[r2SCAN meta-GGA] lanthanum tristannide (P63/mmc): unscreened free-electron (Drude) plasma energy = 5.42 eV, lowest unscreened intraband plasma energy over electric-field directions = 4.23 eV, energy of the lowest plasmon mode = 12.79 eV, Q_LSP (−ε′/ε″) at 633 nm = 0.48, solar absorptivity of the opaque material = 31 %, T_lum (film thickness 10 nm) = 19 %
[r2SCAN meta-GGA] YRuGa5 (P4/mmm): unscreened free-electron (Drude) plasma energy = 4.96 eV, lowest unscreened intraband plasma energy over electric-field directions = 4.71 eV, energy of the lowest plasmon mode = 14.83 eV, Q_LSP (−ε′/ε″) at 633 nm = 0.02, solar absorptivity of the opaque material = 42 %, T_lum (film thickness 10 nm) = 25 %
[r2SCAN meta-GGA] CuAgAuZn2 (Cmcm): unscreened free-electron (Drude) plasma energy = 7.65 eV, lowest unscreened intraband plasma energy over electric-field directions = 6.91 eV, Q_LSP (−ε′/ε″) at 633 nm = 2.1, solar absorptivity of the opaque material = 19 %, T_lum (film thickness 10 nm) = 37 %, hyperbolic spectral bandwidth Δ(ħω) = 0.00 eV
[r2SCAN meta-GGA] ordered TiGe0.5Si0.5 (Amm2): unscreened free-electron (Drude) plasma energy = 2.65 eV, lowest unscreened intraband plasma energy over electric-field directions = 2.52 eV, energy of the lowest plasmon mode = 19.03 eV, solar absorptivity of the opaque material = 46 %, T_lum (film thickness 10 nm) = 26 %, hyperbolic spectral bandwidth Δ(ħω) = 0.00 eV
[r2SCAN+rVV10] palladium ditelluride (Cmc21): unscreened free-electron (Drude) plasma energy = 3.53 eV, lowest unscreened intraband plasma energy over electric-field directions = 3.40 eV, energy of the lowest plasmon mode = 17.60 eV, Q_LSP (−ε′/ε″) at 633 nm = 0.33, solar absorptivity of the opaque material = 34 %, T_lum (film thickness 10 nm) = 17 % [observed: PdTe2 (P-3m1): plasma energy = 4.5 eV (in the basal plane, 10 K, infrared reflectivity)]
[r2SCAN meta-GGA] Zr2ZnGa3 (R-3m): unscreened free-electron (Drude) plasma energy = 3.14 eV, lowest unscreened intraband plasma energy over electric-field directions = 3.05 eV, energy of the lowest plasmon mode = 15.79 eV, solar absorptivity of the opaque material = 46 %, T_lum (film thickness 10 nm) = 18 %, hyperbolic spectral bandwidth Δ(ħω) = 0.00 eV
[r2SCAN meta-GGA] MgRhIn (P42/mmc): unscreened free-electron (Drude) plasma energy = 6.05 eV, lowest unscreened intraband plasma energy over electric-field directions = 4.33 eV, energy of the lowest plasmon mode = 12.45 eV, Q_LSP (−ε′/ε″) at 633 nm = 0.45, solar absorptivity of the opaque material = 39 %, T_lum (film thickness 10 nm) = 52 %
[r2SCAN meta-GGA] Au4ZnIn (P21/m): unscreened free-electron (Drude) plasma energy = 6.85 eV, lowest unscreened intraband plasma energy over electric-field directions = 6.60 eV, Q_LSP (−ε′/ε″) at 633 nm = 1.3, solar absorptivity of the opaque material = 22 %, T_lum (film thickness 10 nm) = 29 %, hyperbolic spectral bandwidth Δ(ħω) = 0.00 eV